DFT results

Cu14Al14TeS27 (Pm), nonmagnetic calculation by r²SCAN => formation energy -0.93 eV per atom
magnesium titanium oxide (MgTiO2) (P-6m2), (0001) facet by r²SCAN => work function 4.20 eV
Pt2PbBi intermetallic (P-6m2) by r²SCAN+rVV10 => shear modulus 35 GPa, Young's modulus 95 GPa
CsHf3Ru3Ir8Sb2 (P4/mmm) by r²SCAN => formation energy -0.55 eV per atom
calcium palladium oxide (Ca4PdO6) (R-3c) by r²SCAN => formation energy -2.54 eV per atom
Zn3(AsO4)2 (R3), start: r²SCAN by GW (G0W0@r²SCAN) => calculated band gap 5.41 eV
manganese iron nitride (Mn2FeN3) (P-3m1) by r²SCAN => density 5.44 g/cm³, energy above competing phases 46 meV/atom, cohesive energy 4.64 eV/atom, states at Fermi level 0.19 per eV per atom
bismuth tin telluride (BiSn2Te4) (R-3m) by r²SCAN+rVV10 => calculated band gap 0.00 eV
lead bismuth iridium oxide (Pb3BiIr4O14) (R-3m) by r²SCAN => calculated band gap 0.00 eV
Ta10Ir2Ga3 intermetallic (Pnnm) by r²SCAN => bulk modulus 220 GPa
K2VSbSe2S3 (Pnma) by an optimally tuned hybrid (PBE-based) => tuned share of exact exchange at short range 31.5 %, spread of the Wannier function that it's tuned on 2.22 Å²
LiAu3 intermetallic (I4/mmm) by r²SCAN => formation energy -0.36 eV per atom
Nb2FeAl3 intermetallic (P4_332) by r²SCAN => net magnetic moment 0.00 μB per atom
CuPN2 (I-42d) by r²SCAN => electronic permittivity by r2SCAN 5.99
Cu2PoO4 (I41/a), (101) surface by r²SCAN+U+rVV10 (remark: may be polar) => surface energy 1.53 J/m²
Sr6MgFe2WO14 (P4/n) by r²SCAN+U => formation energy -2.70 eV per atom
barium hafnium oxide (Ba4HfO6) (R-3c) by r²SCAN => density 6.80 g/cm³, energy above competing phases 58 meV/atom, cohesive energy 5.99 eV/atom
beryllium tantalum nitride (Be3TaN3) (P-6m2) by r²SCAN => formation energy -1.21 eV per atom
BaThZr5Pb intermetallic (Cmcm) by GGA-PBEsol => volume 27.4 Å³ per atom
nickel(II) dichromate (NiCr2O7) (R-3) by r²SCAN+U => density 3.16 g/cm³, energy above competing phases 24 meV/atom
Ti2Ge2N (R-3m) by r²SCAN => density 6.07 g/cm³, cohesive energy 5.32 eV/atom, states at Fermi level 0.559 per eV per atom
scandium titanium nitride (Sc5Ti3N8) (R-3m) by r²SCAN => volume 10.5 Å³ per atom
cerium thorium iron silicide (CeTh3Fe4Si4) (P4mm) by r²SCAN => formation energy -0.50 eV per atom
magnesium hafnium nitride (MgHf2N2) (P-3m1) by r²SCAN => formation energy -1.41 eV per atom
dipotassium ferrate (K2FeO4) (Pnma) by r²SCAN+U => density 2.89 g/cm³, energy above competing phases 73 meV/atom [measured: density 2.829 g/cm³]
dicalcium lead tetraoxide (Ca2PbO4) (Pbam) by HSE06 => volume 13.8 Å³ per atom [measured: volume 13.73 Å³/atom (diffraction)]
zinc tin diphosphide (ZnSnP2) (P-4m2), point defect V_Zn⁰, under zinc-rich conditions by r²SCAN => formation energy 3.31 eV
LaTeBr (Pnma) by r²SCAN+rVV10 => formation energy -2.02 eV per atom
BaAg2SiS4 (I-42m) by HSE06 => volume 23.2 Å³ per atom
monoclinic Cu2SiS3 (Cc), (010) surface, slab: large by the study of adsorption in HSE06 (starting from r²SCAN's structures) (remark: at this coverage) => adsorption energy of H by HSE06 0.19 eV
beryllium tungstate (BeWO4) (I-4) by r²SCAN+rVV10 => bulk modulus 7 GPa
orthorhombic ZnSnN2 (Pna21) by HSE06 => calculated band gap 1.33 eV